First-principles data

MACE-MPA-0+D3(BJ) (machine-learned potential) run on Sb₂SeTe₂ (space group R3m, no. 160) finished: average volume per atom = 29.5 Å^3/atom [experiment: Sb2SeTe2 (R-3m): volume 30.32 Å³/atom (302 K, diffraction)]
PET-OMat-S (machine-learned potential) run on CoPdGe2 (space group Pmn21), (100) surface, 6.8 Å film finished: surface energy σ = 1.25 J/m²
PBE run on CoNi2Al2 (space group Imm2), (010) surface, 5.3 Å film finished: computed VBM–CBM gap = 0.00 eV
HSE06 run on Cs₄HgCdTe₂ (space group R3̄m, no. 166), -2% biaxial strain in the (0001) plane ({111} of the parent cubic lattice) finished: computed widest gap in the density of states around EF = 2.269 eV, computed E_LUMO − E_HOMO = 2.269 eV